Simulation summary

AgGe$_2$PdSr (I-4m2, #119) by PET-MAD-S 1.6 (machine-learned potential) (remark: without LO-TO splitting) → maximum zone-center phonon frequency (no LO-TO splitting) 202 cm⁻¹
gallium(II) sulfide (R-3m, #166) by DFT-HSE06 → theoretical min. direct gap 2.616 eV [lab value: GaS (3-layer polytype, R-3m): band gap 2.55 eV (film, room-temperature photoluminescence)]
Ti$_4$W (R-3m, #166) by DFT-r2SCAN → cell volume per atom 16.7 Å³/atom
CuAgMnSbS4 (I-4) by DFT-HSE06 → density of states within about 0.4 eV of the Fermi energy 0.097 states/eV per atom, near-E$_F$ spin polarization -43.03 %, maximum spin magnetic moment on a single atom 4.403 μB
iron metagermanate (Pmma, #51) by rVV10 → softest optical mode frequency at q = 0 (negative if unstable) 18.87 cm⁻¹
GeIr$_2$Zn (P4/mmm, #123) by DFT-PBEsol → bulk modulus K 240 GPa
GePRb (R3m, #160) by DFT (LDA) → elastic Debye temperature θ$_D$ 290.0 K
ZrV5Ga2N2 (Amm2) by DFT-HSE06 → density of states within about 0.2 eV of the Fermi energy 0.374 states/eV per atom
Cu$_2$GeHgSe$_2$Te$_2$ (Fmm2, #42), (010) plane strained biaxially by +0.8% by DFT-HSE06 (remark: doubtful) → theoretical bandgap energy 0.37 eV
nickel(II) orthosilicate spinel, +1.6% biaxial (110) strain at constant perpendicular cell length by DFT-r2SCAN → softest optical mode frequency at q = 0 (negative if unstable) 156.5 cm⁻¹
NbRhNi4 (F-43m) by DFT-HSE06 → density of states within about 0.4 eV of the Fermi energy 0.633 states/eV per atom
KIrS2 (R3m), +1.5% uniaxial strain along [0001] by SOGGA11-X → cell volume per atom 20.5 Å³/atom
GaAlSe2 (P-6m2), on the lattice of GaAlTe2 by PET-OMAD-S+D3(BJ) (machine-learned potential) → softest optical mode frequency at q = 0 (negative if unstable) -26.20 cm⁻¹
I$_6$KLaTl$_2$ (R3, #146) by WC → cell volume per atom 46.2 Å³/atom
AgF$_2$K (R-3m, #166) by AFQMC → cohesive energy 3.332 eV per atom
HfLiNO (Pmmn, #59) by DFT-PBEsol → softest optical mode frequency at q = 0 (negative if unstable) 103.1 cm⁻¹